First-principles data

TiW2MoSi8 (Cmmm) / HSE06 / N(E) within ~0.4 eV of EF: 0.187 states/eV per atom
tetragonal ScAlN2 (I4_1/amd, no. 141), -0.75% (001) biaxial strain / r2SCAN / E_strain: 1.602 meV/atom / avg. in-plane stress (+ = tension): -3.181 GPa
GaAl3As2PSb (Pm) / HISS / cell volume per atom: 23.5 Å³ per atom
K2GeMoN4 (I-4) / PBEsol / lowest optical phonon frequency at Γ (imaginary shown as negative): 78.51 cm⁻¹ / mean clamped-ion dielectric constant: 5.378 / static refractive index n(0) averaged over directions: 2.319 / double refraction (ne − no): -0.056
Cs3RbTe2 (P-4m2), +1.5% biaxial strain in the (001) plane, other dimensions held / r2SCAN+D3(BJ) (remark: without LO-TO splitting) / highest Γ-point phonon frequency: 78 cm⁻¹
triclinic TeOF2 (P1, no. 1) / optPBE-vdW / lowest optical phonon frequency at Γ (imaginary shown as negative): 122.3 cm⁻¹
β-Be3N2, ε_biax = +2.4% in the (0001) plane, all other strains zero / TM / E_strain: 13.73 meV/atom / avg. in-plane stress (+ = tension): 13.12 GPa
MgZrRh (P4/nmm) / AM05 / N(E) within ~0.2 eV of EF: 0.546 states/eV per atom
rhombohedral BiFeO3 (R3c), -1% biaxial strain in the (10-10) plane / HSE06 / lattice parameter c: 13.84 Å / mass per unit volume: 8.362 g/cc / mean NN distance: 1.996 Å / shortest O nearest-neighbour distance: 1.939 Å / longest O–neighbour distance in the first coordination sphere: 2.605 Å / strain perpendicular to the (10-10) plane: 0.980 % [measured: unstrained BiFeO3 (R3c): density = 8.37 g/cm³; unstrained BiFeO3 (R3c): a = 5.58, c = 13.857 Å (powder X-ray diffraction)]
monoclinic BaSrMgB2S6 (Cm, no. 8), -2% (100) biaxial strain / HSE06 / calculated E_gap: 2.52 eV
Pt3Ni2 (C2/m) / PBEsol (remark: without LO-TO splitting) / highest Γ-point phonon frequency: 223 cm⁻¹
orthorhombic YSc2AlN4 (Pmmm, no. 47) / PBEsol / bulk modulus K: 204 GPa
monoclinic MgGeO3 (P2_1/m, no. 11) / HSE06+D3 / calculated E_gap: 5.21 eV [measured: MgGeO3 (Pbca): optical gap = 5.68 eV (polycrystal, 295 K, diffuse reflectance)]
tetragonal Mg2ScAu (P4mm, no. 99) / LDA / N(E) within ~0.2 eV of EF: 0.468 states/eV per atom
rhombohedral Cd4PbS5 (R3m, no. 160) / WC / electron effective mass m*: 0.23 m_e
MoPt2-type VNi2 / vdW-DF-cx / cell volume per atom: 11.1 Å³ per atom [measured: volume = 11.57 Å³/atom (diffraction)]
BeAg2SiS4 (I-4) / HSE06 / electron effective mass m*: 0.26 m_e
trigonal TiTaHfRu3 (P3m1, no. 156), in the unit cell of TiTaNbRu3 / HSE06 / calculated E_gap: 0.00 eV
GeSn9 (R3m), +3% biaxial strain in the (0001) plane, other dimensions held / SevenNet-l3i5 (machine-learned potential) (remark: without LO-TO splitting) / highest Γ-point phonon frequency: 183 cm⁻¹
CaF2-type CoSi2 / PET-OMAD-S (machine-learned potential) / polycrystalline P-wave velocity: 7.755 km/s / transverse sound velocity vt of the polycrystalline aggregate: 4.057 km/s / θD^el: 582.2 K [measured: Debye temperature = 520 K (calorimetric, low-temperature specific heat)]
monoclinic Ag2Sb2Se3S3 (Cm, no. 8) / PBEsol / largest normal-mode wavenumber at the simulation cell's Brillouin-zone center: 320.1 cm⁻¹
orthorhombic TaTi3Au2 (Amm2, no. 38) / LDA (remark: doubtful: it includes the strain energy of another functional's geometry) / formation enthalpy: -0.28 eV per atom
cubic Sn3Ge (Fm-3m, no. 225) / r2SCAN / formation enthalpy: 0.35 eV per atom
orthorhombic MgCd3Te2S2 (Fmm2, no. 42) / PBEsol / bulk modulus K: 48 GPa
LiScPb2O6 (R3), +0.8% uniaxial strain along [11-20] / PBEsol (remark: without LO-TO splitting) / highest Γ-point phonon frequency: 567 cm⁻¹
trigonal Nb2W3Cr4 (P-3m1, no. 164) / r2SCAN (remark: without LO-TO splitting) / highest Γ-point phonon frequency: 301 cm⁻¹
trigonal AgAlS2 (P3m1, no. 156), +0.75% (11-20) biaxial strain / PET-OMAD-S (machine-learned potential) / cell volume per atom: 18.0 Å³ per atom [measured: unstrained AgAlS2 (P3m1): volume = 18.14 Å³/atom (diffraction)]
Ti3C2 (P-3m1) / HSE06 (remark: without LO-TO splitting) / highest Γ-point phonon frequency: 648 cm⁻¹
Y2Ta2GeSi (P4mm) / PET-OMat-S (machine-learned potential) (remark: without LO-TO splitting) / highest Γ-point phonon frequency: 295 cm⁻¹
Tl2SbBi (I-42d) / PET-OMAD-S (machine-learned potential) / polycrystalline shear modulus in the Voigt-Reuss-Hill approximation: 12.57 GPa / Hill Young's modulus EH: 33.57 GPa / C11: 44.21 GPa / C12: 29.28 GPa / C13: 28.81 GPa / C33: 44.82 GPa
IrAgCuAl (F-43m) / LDA / bulk modulus K: 201 GPa
orthorhombic B2NP (Pmn2_1, no. 31) / LDA / polycrystalline shear modulus in the Voigt-Reuss-Hill approximation: 212.7 GPa / Hill Young's modulus EH: 491.6 GPa / Poisson's ratio (Hill): 0.155 / HV (empirical estimate): 32.12 GPa / polycrystalline P-wave velocity: 12.59 km/s